First-principles data

CrCoAs (space group P4/nmm), +3% biaxial strain in the (001) plane / PBEsol / density of states within about 0.2 eV of the Fermi level 1.052 states/eV per atom / spin polarisation near the Fermi level 63.65 % / largest spin moment on one atom 2.151 μB
ordered TiNCl0.5Br0.5 (space group #25) / MACE-MPA-0+D3(BJ) (machine-learned potential) / lowest optical phonon at the zone centre (negative if imaginary) 81.65 cm⁻¹
Al3P2As (space group #156) / revTPSS / mean electron effective mass 0.31 m_e
ordered CaZr0.5Hf0.5O3 (space group #123) / PBE / formation energy -3.14 eV/atom
GaB2N2Sb (space group #8), at 4 GPa / rVV10 / volume 16.5 Å³/atom
B3Al2Sb5 (space group I-4m2), +1% biaxial strain in the (001) plane, other dimensions held / PBE / mean distance to the nearest neighbour 2.426 Å / shortest distance from Al to its first shell of neighbours 2.637 Å / longest distance from Al to its first shell of neighbours 2.637 Å
B3As2Sb (space group #156), -2.4% uniaxial strain along [0001] / GW (G0W0@PBE) / calculated band gap 1.25 eV
cubic NaTaO3 (space group Pm-3m), at 16 GPa / MACE-MPA-0 (machine-learned potential) / volume 11.7 Å³/atom; vs observed: NaTaO3 (Pm-3m) at ambient pressure: volume = 12.15 Å³/atom (diffraction)
PbGeC2 (space group P-4m2), -2% uniaxial strain along [110] / PBE / energy relative to the unstrained cell 2.887 meV/atom / uniaxial stress, positive in tension -2.912 GPa
B2NSb (space group #156) / rev-vdW-DF2 / density 4.776 g/cm³ / mean distance to the nearest neighbour 2.053 Å / lattice constant a 2.745 Å / lattice constant c 16.77 Å / mean distance from the Sb site to its first shell of neighbours 2.603 Å
PtCu (space group #141) / MACE-MPA-0 (machine-learned potential) / volume 13.9 Å³/atom
TiO2(B) (space group #12), +1.5% biaxial strain in the (001) plane / Buckingham (force field) / energy relative to the unstrained cell 6.116 meV/atom / mean in-plane stress, positive in tension 5.307 GPa